DFT results

MgCd2Mn3Te6 (P4/mmm), under an applied pressure of 1 GPa by DFT-PBEsol → electronic DOS in a window of about ±0.4 eV centered on the Fermi energy 0.382 states/eV per atom, DOS spin polarization near E_F -5.80 %, highest spin moment of any atom 4.083 Bohr magnetons
Pd8GeSi7 (Pm) by DFT (r2SCAN) → electronic DOS in a window of about ±0.4 eV centered on the Fermi energy 0.259 states/eV per atom
ErMg2 (P6_3/mmc) by WC → electronic DOS in a window of about ±0.4 eV centered on the Fermi energy 3.831 states/eV per atom, DOS spin polarization near E_F -79.86 %, highest spin moment of any atom 2.356 Bohr magnetons [measured: ordered moment = 7.6 μB (for Er, 3.7 K, neutron powder diffraction)]
TaNb3O8 (Cmmm), +0.5% [001] uniaxial strain by DFT (r2SCAN) → electronic DOS in a window of about ±0.4 eV centered on the Fermi energy 0.325 states/eV per atom, elastic strain energy 0.116 meV/atom, uniaxial tensile stress (negative in compression) 0.893 GPa
dinickel germanide (Ni2Ge) (Pnma) by DFT-PBE → electronic DOS in a window of about ±0.4 eV centered on the Fermi energy 0.467 states/eV per atom
W3MoGeSi7 (Cm), +2.4% biaxial strain in the (001) plane, other dimensions held by r2SCAN+rVV10 → electronic DOS in a window of about ±0.4 eV centered on the Fermi energy 0.128 states/eV per atom
TaNb3V2C6 (C2/m), +0.8% [010] uniaxial strain by DFT-PBEsol → electronic DOS in a window of about ±0.4 eV centered on the Fermi energy 0.426 states/eV per atom, elastic strain energy 1.041 meV/atom, uniaxial tensile stress (negative in compression) 4.052 GPa
Hf6TaB7 (C2/m) by RPBE → electronic DOS in a window of about ±0.4 eV centered on the Fermi energy 0.489 states/eV per atom